Task: estimate the r2SCAN result for TaAs (space group P-62m).
Answer: density 10.68 g/cm³, mean distance to the nearest neighbour 2.521 Å, lattice constant a 6.465 Å, lattice constant c 3.298 Å and mean distance from the As site to its 5 nearest neighbours 2.577 Å

When Al2CaSi2 (P-3m1) is measured, a = 4.137, c = 7.131 Å (trigonal Al2CaSi2-type, 298 K, single crystal X-ray diffraction).
Task: estimate the PBEsol result for Al2CaSi2 (space group P-3m1).
Answer: density 2.422 g/cm³, mean distance to the nearest neighbour 2.600 Å, lattice constant a 4.130 Å, lattice constant c 6.972 Å and mean distance from the Ca site to its 6 nearest neighbours 2.998 Å

Task: estimate the PBEsol result for Al2PSb (space group P-4m2).
Answer: density 3.510 g/cm³, mean distance to the nearest neighbour 2.470 Å, lattice constant a 4.101 Å, lattice constant c 5.814 Å and mean distance from the Sb site to its 4 nearest neighbours 2.611 Å

Task: estimate the r2SCAN result for InGaPSb (space group P4mm).
Answer: density 5.700 g/cm³, mean distance to the nearest neighbour 2.599 Å, lattice constant a 3.751 Å, lattice constant c 6.983 Å and mean distance from the P site to its 5 nearest neighbours 2.647 Å

Experiment gives SrCl2 (Fm-3m) a density of 3.052 g/cm³ (cubic, 298 K) and a = 6.977 Å (fluorite type).
Task: estimate the PBEsol result for fluorite-type SrCl2 (space group Fm-3m).
Answer: density 3.196 g/cm³, mean distance to the nearest neighbour 2.991 Å, lattice constant a 6.907 Å and mean distance from the Sr site to its 8 nearest neighbours 2.991 Å

When Rb2Te (Fm-3m) is measured, a = 8.49 Å (powder). When Rb2Te (phase not stated) is measured, the density is 3.62 g/cm³ (pycnometric).
Q: What does PBEsol give for antifluorite Rb2Te (space group Fm-3m)?
A: The density is 3.307 g/cm³, the mean distance to the nearest neighbour is 3.651 Å, the lattice constant a is 8.433 Å and the mean distance from the Rb site to its 4 nearest neighbours is 3.651 Å.

When unstrained GaP (zincblende, F-43m) is measured, the density is 4138 kg/m³ (298 K).
Q: What does PBEsol give for zinc-blende GaP (space group F-43m) ((001) biaxial strain, ε = -0.5%)?
A: The density is 4.184 g/cm³, the mean distance to the nearest neighbour is 2.350 Å, the shortest distance from P to its first shell of neighbours is 2.350 Å, the longest distance from P to its first shell of neighbours is 2.350 Å and the strain normal to the (001) plane is 0.403 %.

Q: What does PBEsol give for Nb2TiC3 (space group P-3m1)?
A: The density is 7.003 g/cm³, the mean distance to the nearest neighbour is 2.194 Å, the lattice constant a is 3.115 Å, the lattice constant c is 7.609 Å and the mean distance from the Ti site to its 6 nearest neighbours is 2.176 Å.

Experiment gives unstrained Sn (grey, diamond, Fd-3m) a density of 5.75 g/cm³ (298 K).
Q: What does r2SCAN give for alpha-Sn (space group Fd-3m) (+1.5% biaxial strain in the (110) plane)?
A: The density is 5.452 g/cm³, the mean distance to the nearest neighbour is 2.856 Å, the shortest distance from Sn to its first shell of neighbours is 2.856 Å, the longest distance from Sn to its first shell of neighbours is 2.872 Å and the strain normal to the (110) plane is -0.921 %.

Experiment gives Na2O (Fm-3m) a density of 2.39 g/cm³ (fluorite, X-ray) and a = 5.56 Å (cF12).
Q: What does PBEsol give for Na2O (space group Fm-3m)?
A: The density is 2.436 g/cm³, the mean distance to the nearest neighbour is 2.394 Å, the lattice constant a is 5.529 Å and the mean distance from the Na site to its 4 nearest neighbours is 2.394 Å.

Q: What does PBEsol give for TiHfN2 (space group P4/mmm) (superlattice with a 1 + 1 repeat)?
A: The density is 10.07 g/cm³, the mean distance to the nearest neighbour is 2.182 Å, the lattice constant a is 3.099 Å, the lattice constant c is 4.365 Å, the mean distance from Hf to its 6 nearest neighbours is 2.189 Å and the mean distance from Ti to its 6 nearest neighbours is 2.189 Å.

When unstrained Cu2O (cuprite, Pn-3m) is measured, the density is 6.1047 g/cm³ (X-ray).
Task: estimate the PBEsol result for cuprite Cu2O (+1% axial strain in the [001] direction).
Answer: density 6.266 g/cm³, mean distance to the nearest neighbour 1.833 Å, shortest distance from O to its first shell of neighbours 1.833 Å, longest distance from O to its first shell of neighbours 1.833 Å and mean transverse strain -0.471 %

Q: What does PBEsol give for Ga2Ge (space group I4/mcm)?
A: The density is 6.226 g/cm³, the mean distance to the nearest neighbour is 2.653 Å, the lattice constant a is 6.029 Å, the lattice constant c is 6.226 Å and the mean distance from the Ga site to its 15 nearest neighbours is 3.209 Å.

Task: estimate the PBEsol result for Sn2CuPd2Au (space group P-3m1).
Answer: density 11.72 g/cm³, mean distance to the nearest neighbour 2.698 Å, lattice constant a 4.591 Å, lattice constant c 5.514 Å and mean distance from the Cu site to its 6 nearest neighbours 2.862 Å

Task: estimate the r2SCAN result for SnCsP (space group P4/nmm).
Answer: density 3.751 g/cm³, mean distance to the nearest neighbour 2.733 Å, lattice constant a 4.980 Å, lattice constant c 10.09 Å and mean distance from the Cs site to its 6 nearest neighbours 3.674 Å

As measured, WP (MnP-type, Pnma) has a density of 12.3 g/cm³.
Task: estimate the PBEsol result for WP (space group I41md).
Answer: density 12.47 g/cm³, mean distance to the nearest neighbour 2.448 Å, lattice constant a 3.211 Å, lattice constant c 11.10 Å and mean distance from the W site to its 6 nearest neighbours 2.451 Å